Relaxed structures from a DFT study of interstitial Ti in Sb2Se3 (Pnma)

They can include metastable forms and reference structures, such as a clean host or a free molecule. Learned potentials proposed many of the starting structures, and made any amorphous part.

A periodic cell (Sb24Se36Ti, charge +4), relaxed in r2SCAN+rVV10:
61
Lattice="0 0 -11.609 0 -11.9659 0 -12.0115 0 0" pbc="T T T"
Sb -4.304 -4.852 -11.297
Se -10.455 -9.19 -10.966
Sb -4.199 -8.791 -11.05
Se -10.414 -5.173 -11.034
Sb -4.218 -0.888 -10.998
Se -10.446 -1.211 -10.935
Se -6.644 -0.825 -10.161
Se -6.629 -8.899 -10.15
Se -6.629 -4.874 -10.144
Sb -11.664 -7.154 -9.776
Sb -11.729 -3.196 -9.813
Sb -11.583 -11.187 -9.439
Se -3.413 -6.873 -9.382
Se -3.43 -2.853 -9.392
Se -3.399 -10.867 -9.291
Se -9.529 -7.129 -8.062
Se -9.595 -3.231 -8.055
Se -9.421 -11.157 -8
Sb -5.608 -6.848 -7.792
Sb -5.634 -2.844 -7.765
Sb -5.626 -10.828 -7.737
Se -0.595 -9.146 -7.295
Se -0.628 -1.167 -7.289
Se -0.734 -5.191 -7.14
Se -4.398 -4.827 -6.489
Se -4.451 -8.821 -6.404
Se -4.472 -0.863 -6.383
Sb -10.155 -5.223 -6.302
Sb -10.192 -9.191 -6.207
Sb -10.226 -1.261 -6.209
Sb -1.585 -11.157 -5.606
Sb -1.642 -7.077 -5.396
Sb -1.731 -3.354 -5.412
Se -7.569 -10.886 -5.252
Se -7.544 -6.821 -5.263
Se -7.555 -2.971 -5.257
Se -11.322 -11.139 -4.336
Se -11.343 -7.212 -4.223
Se -11.391 -3.104 -4.233
Sb -6.452 -8.851 -3.917
Sb -6.471 -0.965 -3.897
Sb -6.362 -4.897 -3.774
Se -2.455 -5.171 -3.54
Se -2.576 -9.281 -3.389
Se -2.568 -1.034 -3.446
Se -8.587 -8.859 -2.253
Se -8.527 -4.888 -2.256
Se -8.601 -0.899 -2.245
Sb -0.192 -1.242 -2.123
Ti -3.195 -11.163 -1.996
Sb -0.202 -9.055 -2.034
Sb -0.21 -5.14 -2.006
Se -5.545 -10.79 -1.731
Se -5.323 -6.889 -1.523
Se -5.34 -2.862 -1.525
Se -1.426 -7.112 -0.655
Se -1.43 -3.14 -0.687
Se -1.317 -11.098 -0.511
Sb -7.723 -2.877 -0.456
Sb -7.885 -10.819 -0.4
Sb -7.702 -6.856 -0.44

A periodic cell (Sb24Se36Ti, charge +2, atomic moments summing to 1.2 μB), relaxed in r2SCAN+rVV10:
61
Lattice="0 0 -11.609 0 -11.9659 0 -12.0115 0 0" pbc="T T T"
Sb -4.277 -8.988 -11.207
Sb -4.27 -4.975 -11.193
Sb -4.296 -1.026 -11.187
Se -10.484 -9.044 -10.984
Se -10.489 -5.066 -10.878
Se -10.483 -1.022 -10.874
Se -6.644 -8.983 -10.134
Se -6.654 -5.016 -10.142
Se -6.689 -0.995 -10.111
Sb -11.796 -10.944 -9.651
Sb -11.793 -7.095 -9.655
Se -3.445 -10.977 -9.398
Se -3.444 -6.983 -9.405
Sb -11.778 -3.035 -9.425
Se -3.536 -2.998 -9.346
Se -9.572 -11 -8.099
Se -9.565 -7.062 -8.117
Se -9.514 -3.034 -8.095
Sb -5.615 -10.93 -7.824
Sb -5.602 -6.985 -7.813
Sb -5.726 -2.969 -7.802
Se -0.646 -5.071 -7.378
Se -0.664 -0.998 -7.349
Se -0.705 -9.012 -7.214
Se -4.445 -8.954 -6.423
Se -4.51 -4.945 -6.421
Se -4.516 -0.991 -6.434
Sb -10.256 -9.042 -6.258
Sb -10.242 -5.126 -6.306
Sb -10.251 -0.992 -6.282
Sb -1.824 -3.02 -5.737
Sb -1.718 -10.94 -5.293
Se -7.558 -7.019 -5.251
Sb -1.725 -7.047 -5.287
Se -7.559 -11.019 -5.245
Se -7.61 -3.04 -5.227
Se -11.464 -3.053 -4.476
Se -11.313 -7.004 -4.353
Se -11.322 -11.027 -4.338
Sb -6.374 -5.032 -3.93
Sb -6.383 -1.046 -3.919
Sb -6.41 -9.02 -3.833
Se -2.512 -1.149 -3.585
Se -2.457 -8.986 -3.506
Se -2.506 -4.935 -3.504
Ti -1.251 -3.034 -2.667
Se -8.585 -8.991 -2.286
Se -8.556 -4.984 -2.266
Se -8.566 -1.025 -2.269
Sb -0.241 -8.973 -1.874
Sb -11.651 -5.317 -1.706
Se -5.38 -10.977 -1.557
Se -5.38 -6.985 -1.556
Sb -11.726 -0.747 -1.64
Se -5.38 -2.993 -1.514
Se -1.467 -6.949 -0.651
Se -1.489 -10.957 -0.641
Sb -7.75 -10.987 -0.484
Sb -7.745 -7.001 -0.481
Sb -7.731 -3.005 -0.425
Se -1.585 -2.733 -0.333

A periodic cell (Sb24Se36Ti), relaxed in r2SCAN+rVV10 with forces of up to 0.11 eV/Å left:
61
Lattice="0 0 -11.609 0 -11.9659 0 -12.0115 0 0" pbc="T T T"
Sb -4.262 -8.97 -11.257
Sb -4.314 -4.978 -11.262
Sb -4.323 -1.022 -11.255
Se -10.466 -9.046 -10.89
Se -10.556 -5.08 -10.912
Se -10.547 -1.05 -10.897
Se -6.715 -1.041 -10.259
Se -6.683 -9.024 -10.22
Se -6.689 -5.034 -10.218
Sb -11.805 -3.013 -9.551
Sb -11.76 -11.071 -9.516
Sb -11.761 -7.064 -9.498
Se -3.486 -7.01 -9.466
Se -3.545 -3.019 -9.455
Se -3.541 -11.023 -9.438
Se -9.595 -3.049 -8.072
Se -9.586 -10.93 -8.028
Se -9.567 -7.015 -8.039
Sb -5.735 -11.005 -7.896
Sb -5.665 -7.021 -7.887
Sb -5.754 -2.952 -7.863
Se -0.712 -5.059 -7.283
Se -0.684 -0.988 -7.345
Se -0.677 -8.88 -7.078
Se -4.49 -9.048 -6.554
Se -4.527 -4.936 -6.578
Se -4.512 -0.999 -6.52
Sb -10.307 -0.983 -6.268
Sb -10.32 -5.007 -6.213
Sb -10.26 -8.948 -6.038
Sb -2.074 -6.945 -5.71
Se -7.573 -11.046 -5.267
Se -7.464 -7.055 -5.331
Se -7.556 -3.078 -5.286
Sb -1.885 -2.91 -5.26
Sb -1.769 -10.838 -5.245
Se -11.443 -2.978 -4.405
Se -11.348 -11.011 -4.348
Se -10.924 -6.968 -4.083
Sb -6.268 -5.045 -3.986
Sb -6.346 -9.058 -3.925
Sb -6.401 -1.066 -3.899
Se -2.415 -8.856 -3.454
Se -2.747 -4.82 -3.487
Se -2.501 -0.96 -3.487
Ti -1.103 -6.583 -3.147
Se -8.537 -9.038 -2.355
Se -8.489 -5.038 -2.38
Se -8.601 -1.056 -2.357
Sb -11.532 -4.389 -1.751
Sb -0.303 -1.065 -1.797
Se -5.388 -11.014 -1.64
Sb -0.073 -9.166 -1.557
Se -5.38 -7.036 -1.618
Se -5.433 -3.048 -1.601
Se -1.503 -7.191 -0.654
Sb -7.754 -7.052 -0.558
Sb -7.83 -3.058 -0.572
Se -1.535 -3.012 -0.588
Sb -7.747 -11.019 -0.548
Se -1.571 -11.042 -0.527

A periodic cell (Sb24Se36Ti), relaxed in r2SCAN+rVV10 with forces of up to 0.11 eV/Å left:
61
Lattice="0 0 -11.609 0 -11.9659 0 -12.0115 0 0" pbc="T T T"
Sb -4.374 -8.984 -11.258
Sb -4.329 -1.037 -11.261
Sb -4.339 -5.009 -11.229
Se -10.524 -5.021 -11.024
Se -10.508 -8.92 -10.916
Se -10.527 -1.016 -10.9
Se -6.749 -8.983 -10.197
Se -6.736 -5.051 -10.172
Se -6.77 -1.041 -10.179
Sb -11.726 -6.94 -9.62
Se -3.578 -11.019 -9.456
Sb -11.764 -3.034 -9.521
Sb -11.758 -11.043 -9.421
Se -3.517 -7.022 -9.431
Se -3.578 -3.017 -9.426
Se -9.506 -10.951 -8.089
Se -9.552 -6.923 -8.089
Se -9.538 -3.029 -8.125
Sb -5.775 -10.971 -7.914
Sb -5.682 -6.971 -7.861
Sb -5.776 -3.007 -7.921
Se -0.625 -1.013 -7.422
Se -0.677 -8.999 -7.314
Se -0.698 -4.944 -7.289
Se -4.598 -0.985 -6.55
Se -4.522 -9.009 -6.524
Se -4.54 -4.949 -6.511
Sb -10.263 -8.902 -6.292
Sb -10.283 -1.045 -6.269
Sb -10.318 -4.951 -6.189
Sb -1.766 -3.134 -5.358
Se -7.597 -11.025 -5.255
Sb -1.782 -10.803 -5.309
Se -7.547 -7.064 -5.261
Sb -1.843 -7.008 -5.298
Se -7.613 -3.061 -5.268
Se -11.32 -10.97 -4.5
Se -11.377 -6.926 -4.466
Se -11.404 -2.933 -4.332
Sb -6.31 -9.04 -3.95
Sb -6.337 -1.059 -4.038
Sb -6.415 -5.042 -3.883
Se -2.775 -0.992 -3.625
Se -2.318 -8.946 -3.493
Se -2.501 -5.027 -3.55
Se -8.537 -9.019 -2.375
Se -8.619 -5.025 -2.356
Se -8.558 -1.061 -2.337
Sb -0.247 -5.201 -1.8
Sb -11.219 -11.651 -1.696
Sb -11.73 -8.562 -1.734
Se -5.408 -11.011 -1.583
Se -5.437 -7.011 -1.605
Se -5.436 -3.039 -1.569
Ti -1.566 -1.124 -1.575
Sb -7.844 -7.04 -0.572
Sb -7.795 -11.041 -0.54
Se -1.614 -7.05 -0.544
Se -1.621 -3.256 -0.484
Sb -7.813 -3.06 -0.492
Se -1.671 -11.055 -0.376

A periodic cell (Sb24Se36Ti, charge -2), relaxed in r2SCAN+rVV10:
61
Lattice="0 0 -11.609 0 -11.9659 0 -12.0115 0 0" pbc="T T T"
Sb -4.235 -4.942 -11.27
Sb -4.23 -8.951 -11.198
Sb -4.233 -0.909 -11.195
Se -10.456 -4.988 -10.99
Se -10.472 -9.013 -10.907
Se -10.463 -1.001 -10.804
Se -6.67 -8.926 -10.164
Se -6.636 -4.951 -10.214
Se -6.662 -0.975 -10.157
Sb -11.783 -6.921 -9.58
Sb -11.823 -10.97 -9.528
Sb -11.789 -3.064 -9.519
Se -3.477 -6.916 -9.409
Se -3.483 -2.961 -9.409
Se -3.619 -10.916 -9.33
Se -9.521 -10.951 -8.078
Se -9.5 -6.932 -8.121
Se -9.495 -3.054 -8.098
Sb -5.835 -10.898 -7.876
Sb -5.679 -6.886 -7.871
Sb -5.69 -2.946 -7.877
Se -0.67 -8.873 -7.376
Se -0.641 -1.078 -7.397
Se -0.688 -4.978 -7.316
Se -4.535 -8.909 -6.541
Se -4.476 -4.912 -6.493
Se -4.544 -0.922 -6.542
Sb -10.293 -8.908 -6.343
Sb -10.285 -1.081 -6.304
Sb -10.306 -4.995 -6.247
Sb -1.929 -10.973 -5.504
Sb -1.785 -3.008 -5.261
Se -7.525 -10.98 -5.197
Se -7.499 -7.006 -5.219
Sb -1.801 -7.01 -5.155
Se -7.517 -2.985 -5.221
Se -11.407 -10.96 -4.494
Se -11.348 -2.979 -4.419
Se -11.372 -6.973 -4.346
Sb -6.197 -9.013 -3.962
Sb -6.22 -1.006 -3.957
Sb -6.309 -5.003 -3.889
Se -2.486 -0.767 -3.568
Se -2.527 -9.246 -3.528
Se -2.467 -4.956 -3.469
Ti -0.87 -11.001 -2.408
Se -8.426 -8.97 -2.365
Se -8.529 -4.956 -2.347
Se -8.442 -0.954 -2.348
Sb -11.501 -8.591 -1.69
Sb -0.194 -4.904 -1.669
Se -5.338 -6.94 -1.583
Se -5.343 -2.939 -1.582
Sb -11.496 -1.419 -1.631
Se -5.32 -10.924 -1.517
Sb -7.759 -6.967 -0.562
Se -1.457 -6.96 -0.594
Sb -7.748 -2.972 -0.553
Se -1.502 -2.891 -0.582
Sb -7.733 -10.939 -0.511
Se -1.642 -10.878 -0.163

A periodic cell (Sb24Se36Ti, charge -2), relaxed in r2SCAN+rVV10 with forces of up to 0.12 eV/Å left:
61
Lattice="0 0 -11.609 0 -11.9659 0 -12.0115 0 0" pbc="T T T"
Sb -4.232 -8.871 -11.275
Sb -4.288 -4.924 -11.265
Sb -4.215 -0.902 -11.218
Se -10.468 -8.989 -10.997
Se -10.608 -1.044 -10.95
Se -10.54 -5.123 -10.881
Se -6.683 -8.979 -10.201
Se -6.67 -4.991 -10.207
Se -6.714 -1 -10.219
Sb -11.923 -11.094 -9.716
Sb -11.828 -7.127 -9.621
Sb -11.807 -3.049 -9.482
Se -3.589 -10.976 -9.379
Se -3.511 -6.963 -9.434
Se -3.53 -2.977 -9.426
Se -9.632 -11.007 -8.143
Se -9.596 -7.076 -8.086
Se -9.571 -3.012 -8.131
Sb -5.804 -10.963 -7.902
Sb -5.711 -6.972 -7.87
Sb -5.768 -2.911 -7.891
Se -0.719 -5.075 -7.295
Se -0.764 -1.04 -7.312
Se -0.744 -8.925 -7.129
Se -4.525 -9.01 -6.564
Se -4.54 -4.881 -6.593
Se -4.563 -0.958 -6.516
Sb -10.306 -9.082 -6.256
Sb -10.341 -1.009 -6.347
Sb -10.357 -5.1 -6.207
Sb -2.142 -6.896 -5.388
Sb -1.745 -10.824 -5.282
Se -7.413 -7.027 -5.32
Se -7.573 -3.049 -5.259
Sb -1.851 -2.979 -5.259
Se -7.608 -11.013 -5.228
Se -11.353 -11.051 -4.368
Se -11.414 -3.035 -4.418
Se -10.746 -7.001 -4.208
Sb -6.227 -4.999 -3.992
Sb -6.328 -9.045 -3.933
Sb -6.398 -1.043 -3.892
Se -2.715 -5.017 -3.46
Se -2.54 -1.013 -3.52
Se -2.402 -8.858 -3.429
Ti -0.771 -6.639 -3.014
Se -8.441 -5.019 -2.364
Se -8.509 -9.01 -2.337
Se -8.584 -1.032 -2.325
Sb -0.418 -1.043 -1.754
Sb -11.977 -8.988 -1.717
Sb -11.437 -4.385 -1.697
Se -5.368 -10.985 -1.607
Se -5.35 -7 -1.577
Se -5.397 -3.003 -1.607
Sb -7.767 -7.038 -0.554
Se -1.516 -3.12 -0.612
Sb -7.717 -11.021 -0.481
Se -1.584 -7.257 -0.535
Sb -7.784 -3.023 -0.549
Se -1.723 -11.258 -0.374

A periodic cell (Sb48Se72Ti, charge +3, atomic moments summing to 0.8 μB), relaxed in r2SCAN+rVV10:
121
Lattice="0 11.9659 11.609 0 11.9659 -11.609 -12.0115 0 11.609" pbc="T T T"
Se -0.799 14.967 -7.296
Se -0.687 11.03 -7.231
Sb -1.743 8.96 -5.364
Sb -1.781 12.895 -5.309
Sb -1.813 16.953 -4.643
Sb -6.367 10.992 -3.918
Se -2.515 6.955 -3.563
Se -2.529 10.921 -3.527
Se -2.579 14.883 -3.267
Se -8.523 10.965 -2.302
Sb -0.329 2.992 -2.042
Sb -0.326 6.958 -2.04
Sb -0.329 10.946 -1.982
Sb -0.268 14.914 -1.764
Sb -0.269 18.97 -1.758
Se -5.38 9.03 -1.514
Se -5.356 12.946 -1.488
Se -5.371 16.95 -1.455
Se -1.509 4.98 -0.653
Se -1.515 8.941 -0.657
Se -1.529 12.878 -0.554
Se -1.532 21.011 -0.554
Sb -7.788 8.941 -0.467
Sb -7.761 12.934 -0.516
Se -1.481 16.944 -0.489
Sb -4.327 7.134 0.203
Sb -4.227 11.046 0.499
Sb -4.241 14.978 0.501
Sb -4.252 18.933 0.488
Se -10.446 11.024 0.646
Se -6.637 6.993 1.397
Se -6.647 14.939 1.511
Se -6.599 10.924 1.595
Sb -11.694 12.994 1.912
Se -3.604 4.978 2.065
Se -3.4 8.96 2.167
Se -3.47 12.989 2.306
Se -3.492 16.947 2.311
Se -3.474 20.9 2.303
Se -9.557 16.947 3.508
Sb -5.577 9.008 3.646
Se -9.474 9.051 3.591
Se -9.571 13.052 3.592
Sb -5.676 12.971 3.855
Sb -5.687 16.952 3.851
Sb -5.677 20.936 3.85
Sb -5.791 4.991 3.961
Ti -2.51 4.982 4.227
Se -0.791 6.965 4.314
Se -0.609 14.927 4.284
Se -0.603 18.956 4.282
Se -0.696 10.892 4.386
Se -4.313 3.15 5.106
Se -4.316 6.83 5.111
Se -4.483 10.944 5.149
Se -4.478 22.948 5.141
Se -4.501 14.965 5.225
Se -4.494 18.931 5.216
Sb -10.361 15.023 5.31
Sb -10.358 18.877 5.308
Sb -10.233 7.01 5.355
Sb -10.298 11.037 5.426
Sb -1.758 12.958 6.249
Sb -1.729 16.943 6.238
Sb -1.782 9.023 6.303
Se -7.472 1.058 6.384
Se -7.467 8.886 6.38
Se -7.572 12.922 6.405
Se -7.616 16.933 6.447
Se -7.579 20.941 6.395
Se -7.489 4.978 6.456
Se -11.349 4.979 7.274
Se -11.365 8.973 7.288
Se -11.412 12.999 7.316
Se -11.352 16.949 7.547
Sb -6.365 10.9 7.7
Sb -6.38 14.931 7.736
Sb -6.38 18.936 7.725
Sb -6.34 2.97 7.889
Sb -6.336 6.97 7.893
Se -2.521 14.971 8.049
Se -2.531 10.994 8.086
Se -2.586 7.053 8.344
Se -8.521 10.942 9.312
Se -8.551 18.962 9.35
Se -8.522 2.993 9.373
Se -8.521 6.968 9.37
Se -8.55 14.912 9.356
Sb -0.328 10.967 9.628
Se -5.385 16.942 10.049
Se -5.357 8.975 10.122
Se -5.372 12.896 10.094
Se -1.517 12.979 10.946
Sb -7.763 8.969 11.095
Sb -7.778 12.97 11.146
Sb -7.764 16.94 11.128
Sb -7.702 4.969 11.298
Sb -4.336 14.806 11.8
Sb -4.225 10.883 12.11
Se -10.452 2.987 12.193
Se -10.44 6.987 12.191
Se -10.444 10.901 12.249
Se -10.47 14.898 12.299
Se -10.477 18.984 12.294
Se -6.642 14.926 13.008
Se -6.647 6.98 13.123
Se -6.594 11 13.21
Sb -11.69 4.994 13.414
Sb -11.698 8.945 13.518
Sb -11.641 12.897 13.637
Sb -11.639 20.994 13.638
Sb -11.648 16.946 13.704
Se -3.406 12.959 13.767
Se -9.577 8.883 15.195
Se -9.483 12.867 15.204
Sb -5.576 12.927 15.244
Se -9.431 16.942 15.179
Sb -10.304 10.889 17.039
Sb -10.24 14.911 16.971
Se -11.415 8.922 18.932
Se -11.376 12.952 18.896

A periodic cell (Sb48Se72Ti, charge +3, atomic moments summing to 0.8 μB), relaxed in r2SCAN+rVV10:
121
Lattice="0 11.9659 11.609 0 11.9659 -11.609 -12.0115 0 11.609" pbc="T T T"
Se -0.791 14.958 -7.294
Se -0.683 11.012 -7.236
Sb -1.747 8.937 -5.364
Sb -1.776 12.876 -5.312
Sb -1.807 16.931 -4.646
Sb -6.363 10.997 -3.921
Se -2.51 6.934 -3.564
Se -2.526 10.909 -3.526
Se -2.577 14.864 -3.273
Se -8.516 10.972 -2.296
Sb -0.32 2.972 -2.043
Sb -0.319 6.94 -2.038
Sb -0.324 10.929 -1.988
Sb -0.267 14.894 -1.762
Sb -0.255 18.951 -1.752
Se -5.381 9.023 -1.528
Se -5.353 12.961 -1.509
Se -5.36 16.949 -1.463
Se -1.498 4.962 -0.652
Se -1.51 8.924 -0.661
Se -1.524 12.865 -0.553
Sb -7.788 8.953 -0.47
Sb -7.744 12.927 -0.49
Se -1.48 16.931 -0.488
Se -1.516 20.995 -0.55
Sb -4.326 7.133 0.184
Sb -4.23 11.054 0.471
Sb -4.239 14.976 0.475
Sb -4.241 18.926 0.478
Se -10.44 11.001 0.657
Se -6.634 6.994 1.384
Se -6.612 10.94 1.539
Se -6.641 14.937 1.495
Sb -11.686 12.981 1.912
Se -3.584 4.989 2.061
Se -3.4 8.968 2.138
Se -3.473 12.984 2.283
Se -3.478 16.935 2.295
Se -3.456 20.891 2.302
Se -9.542 16.932 3.508
Se -9.477 9.026 3.593
Se -9.57 13.034 3.591
Sb -5.539 8.986 3.668
Sb -5.671 12.961 3.842
Sb -5.672 16.945 3.834
Sb -5.67 20.922 3.834
Sb -5.765 4.981 3.926
Ti -2.494 4.984 4.223
Se -0.778 6.949 4.322
Se -0.605 14.913 4.29
Se -0.61 18.937 4.291
Se -0.681 10.88 4.375
Se -4.305 3.16 5.11
Se -4.311 6.843 5.103
Se -4.459 10.943 5.139
Se -4.478 22.937 5.143
Se -4.488 14.949 5.203
Se -4.487 18.917 5.21
Sb -10.354 15.013 5.308
Sb -10.345 18.857 5.317
Sb -10.236 6.988 5.358
Sb -10.298 11.016 5.428
Sb -1.741 12.951 6.244
Sb -1.727 16.928 6.232
Sb -1.769 9.012 6.315
Se -7.476 1.059 6.388
Se -7.488 4.982 6.439
Se -7.462 8.886 6.368
Se -7.564 12.914 6.386
Se -7.598 16.92 6.433
Se -7.569 20.937 6.394
Se -11.349 4.959 7.274
Se -11.367 8.959 7.289
Se -11.41 12.986 7.318
Se -11.344 16.932 7.542
Sb -6.364 10.901 7.694
Sb -6.376 14.92 7.731
Sb -6.378 18.929 7.728
Sb -6.342 2.973 7.887
Sb -6.338 6.959 7.871
Se -2.512 14.951 8.045
Se -2.517 10.984 8.089
Se -2.573 7.037 8.342
Se -8.519 10.936 9.31
Se -8.551 18.954 9.347
Se -8.521 3 9.367
Se -8.512 6.963 9.366
Se -8.546 14.906 9.351
Sb -0.316 10.951 9.63
Se -5.385 16.928 10.043
Se -5.342 8.965 10.13
Se -5.369 12.89 10.106
Se -1.506 12.963 10.95
Sb -7.75 8.954 11.098
Sb -7.786 12.965 11.136
Sb -7.761 16.95 11.134
Sb -7.705 4.95 11.271
Sb -4.325 14.8 11.802
Sb -4.215 10.874 12.112
Se -10.438 2.97 12.186
Se -10.436 6.971 12.183
Se -10.445 10.893 12.252
Se -10.474 14.89 12.296
Se -10.477 18.963 12.298
Se -6.628 14.919 13.013
Se -6.637 6.973 13.115
Se -6.584 10.992 13.219
Sb -11.671 4.977 13.41
Sb -11.687 8.935 13.522
Sb -11.639 12.887 13.644
Sb -11.64 20.98 13.647
Sb -11.65 16.93 13.697
Se -3.39 12.96 13.772
Se -9.566 8.867 15.194
Se -9.474 12.864 15.199
Sb -5.562 12.919 15.239
Se -9.439 16.929 15.179
Sb -10.292 10.876 17.03
Sb -10.236 14.898 16.974
Se -11.398 8.908 18.931
Se -11.362 12.934 18.897

A periodic cell (Sb24Se36Ti, charge +3, atomic moments summing to 0.6 μB), relaxed in r2SCAN+rVV10:
61
Lattice="0 0 -11.609 0 -11.9659 0 -12.0115 0 0" pbc="T T T"
Sb -4.307 -8.886 -11.097
Sb -4.267 -4.9 -11.083
Sb -4.473 -0.949 -11.106
Se -10.474 -5.09 -10.971
Se -10.733 -9.271 -10.799
Se -10.722 -0.797 -10.801
Sb -1.351 -0.215 -10.486
Se -6.685 -8.878 -10.063
Se -6.645 -4.927 -10.022
Se -6.791 -0.941 -9.996
Sb -11.707 -7.092 -9.615
Sb -11.588 -3.114 -9.491
Se -3.596 -10.819 -9.294
Se -3.43 -6.917 -9.317
Se -3.484 -2.907 -9.317
Ti -11.206 -10.935 -8.991
Se -9.43 -7.047 -8.138
Se -9.377 -3.037 -8.082
Se -9.091 -11.041 -7.96
Sb -5.581 -6.893 -7.726
Sb -5.641 -2.893 -7.725
Se -0.418 -9.196 -7.538
Se -0.355 -0.84 -7.452
Sb -5.736 -10.846 -7.445
Se -0.501 -5.028 -7.367
Se -4.47 -4.873 -6.356
Se -4.426 -8.864 -6.286
Sb -10.098 -5.136 -6.335
Se -4.45 -0.891 -6.338
Sb -10.13 -8.974 -6.237
Sb -10.074 -1.143 -6.143
Sb -1.647 -10.989 -5.426
Sb -1.712 -3.154 -5.439
Sb -1.687 -6.956 -5.342
Se -7.569 -2.918 -5.157
Se -7.539 -6.976 -5.136
Se -7.479 -10.932 -5.035
Se -11.273 -11.001 -4.355
Se -11.247 -7.038 -4.44
Se -11.308 -3.017 -4.376
Sb -6.455 -4.964 -3.753
Se -2.437 -1.068 -3.727
Sb -6.387 -0.998 -3.679
Sb -6.355 -8.904 -3.639
Se -2.369 -8.949 -3.606
Se -2.357 -5.028 -3.603
Sb -0.205 -1.121 -2.359
Se -8.591 -8.904 -2.181
Se -8.6 -4.913 -2.19
Se -8.603 -0.937 -2.164
Sb -0.234 -8.909 -1.96
Sb -0.129 -5.024 -1.818
Se -5.407 -6.868 -1.476
Se -5.457 -10.911 -1.424
Se -5.429 -2.932 -1.382
Se -1.75 -10.974 -1.129
Se -1.439 -2.987 -0.77
Se -1.507 -6.96 -0.641
Sb -7.841 -10.879 -0.367
Sb -7.757 -6.92 -0.353
Sb -7.822 -2.956 -0.343

A periodic cell (Sb24Se36Ti, charge +4), relaxed in HSE06 with forces of up to 0.10 eV/Å left:
61
Lattice="0 0 -11.609 0 -11.9659 0 -12.0115 0 0" pbc="T T T"
Sb -4.373 -4.986 -11.297
Sb -4.393 -9.042 -11.141
Sb -4.419 -0.948 -11.144
Se -10.255 -9.206 -10.915
Se -10.523 -4.989 -10.883
Se -10.283 -0.806 -10.931
Se -6.763 -5.013 -10.255
Ti -8.543 -10.985 -10.064
Se -6.84 -9.058 -10.116
Se -6.846 -0.938 -10.074
Sb -11.733 -10.969 -9.658
Se -3.638 -7.031 -9.477
Se -3.651 -2.964 -9.483
Se -3.528 -10.976 -9.38
Sb -11.599 -6.917 -9.387
Sb -11.571 -3.022 -9.418
Se -9.421 -7.009 -7.963
Se -9.419 -2.949 -7.962
Se -9.568 -10.983 -7.921
Sb -5.67 -6.951 -7.757
Sb -5.68 -2.997 -7.75
Sb -5.606 -10.946 -7.676
Se -0.488 -4.986 -7.509
Se -0.598 -8.931 -7.229
Se -0.603 -1.004 -7.212
Se -4.45 -4.974 -6.502
Se -4.45 -8.89 -6.419
Se -4.45 -1.031 -6.438
Sb -10.163 -4.976 -6.302
Sb -10.342 -8.806 -6.001
Sb -10.338 -1.141 -6.002
Sb -1.688 -10.932 -5.432
Se -7.467 -11.02 -5.283
Se -7.533 -6.96 -5.201
Sb -1.779 -6.948 -5.234
Se -7.533 -3.094 -5.211
Sb -1.779 -2.94 -5.24
Se -11.396 -10.954 -4.285
Se -11.355 -6.899 -4.326
Se -11.366 -3.048 -4.325
Sb -6.333 -8.994 -3.955
Sb -6.328 -1.059 -3.963
Sb -6.367 -5.023 -3.809
Se -2.477 -8.935 -3.562
Se -2.489 -0.974 -3.566
Se -2.427 -4.962 -3.478
Se -8.624 -8.946 -2.512
Se -8.622 -1.085 -2.519
Se -8.576 -5.012 -2.291
Sb -0.363 -8.915 -1.986
Sb -0.365 -0.958 -1.997
Se -5.388 -10.993 -1.731
Sb -0.338 -4.934 -1.736
Se -5.457 -7.046 -1.517
Se -5.456 -2.958 -1.493
Sb -7.843 -11.004 -1.156
Se -1.486 -10.919 -0.615
Se -1.51 -2.884 -0.554
Sb -7.804 -6.957 -0.499
Se -1.508 -6.969 -0.547
Sb -7.818 -3.11 -0.497

A periodic cell (Sb24Se36Ti, charge +2, net moment 2 μB), relaxed in HSE06 with forces of up to 0.12 eV/Å left:
61
Lattice="0 0 -11.609 0 -11.9659 0 -12.0115 0 0" pbc="T T T"
Sb -4.318 -4.979 -11.281
Sb -4.379 -0.967 -11.157
Sb -4.365 -8.998 -11.141
Se -10.394 -9.124 -10.875
Se -10.479 -5.008 -10.887
Se -10.404 -0.881 -10.873
Se -6.725 -5.008 -10.27
Ti -8.507 -10.989 -10.166
Se -6.719 -8.966 -10.011
Se -6.713 -1.023 -10.009
Sb -11.781 -10.983 -9.571
Sb -11.568 -6.995 -9.49
Se -3.577 -6.989 -9.461
Sb -11.585 -3.018 -9.476
Se -3.585 -2.995 -9.469
Se -3.497 -10.974 -9.393
Se -9.702 -10.964 -7.874
Se -9.464 -6.995 -7.939
Se -9.468 -2.967 -7.947
Sb -5.615 -10.945 -7.791
Sb -5.637 -6.939 -7.767
Sb -5.64 -3 -7.763
Se -0.569 -4.973 -7.359
Se -0.641 -8.914 -7.181
Se -0.644 -1.02 -7.191
Se -4.451 -8.904 -6.46
Se -4.402 -4.965 -6.47
Se -4.455 -1.019 -6.465
Sb -10.257 -4.976 -6.23
Sb -10.325 -8.875 -6.056
Sb -10.327 -1.074 -6.078
Sb -1.724 -10.926 -5.387
Se -7.475 -11.026 -5.296
Sb -1.758 -6.926 -5.307
Sb -1.766 -2.966 -5.288
Se -7.519 -6.963 -5.209
Se -7.52 -3.101 -5.214
Se -11.418 -10.955 -4.273
Se -11.397 -6.924 -4.282
Se -11.402 -3.016 -4.274
Sb -6.326 -8.998 -3.976
Sb -6.317 -1.062 -3.987
Sb -6.354 -5.025 -3.813
Se -2.499 -8.925 -3.572
Se -2.509 -0.984 -3.564
Se -2.498 -4.956 -3.483
Se -8.593 -8.949 -2.523
Se -8.593 -1.085 -2.531
Se -8.539 -5.01 -2.261
Sb -0.396 -8.923 -1.991
Sb -0.398 -0.951 -1.995
Sb -0.4 -4.937 -1.86
Se -5.354 -10.99 -1.721
Se -5.424 -7.043 -1.525
Se -5.423 -2.964 -1.512
Sb -7.816 -11.005 -1.16
Se -1.531 -10.913 -0.633
Se -1.506 -6.964 -0.55
Se -1.501 -2.904 -0.551
Sb -7.754 -6.964 -0.465
Sb -7.771 -3.072 -0.485
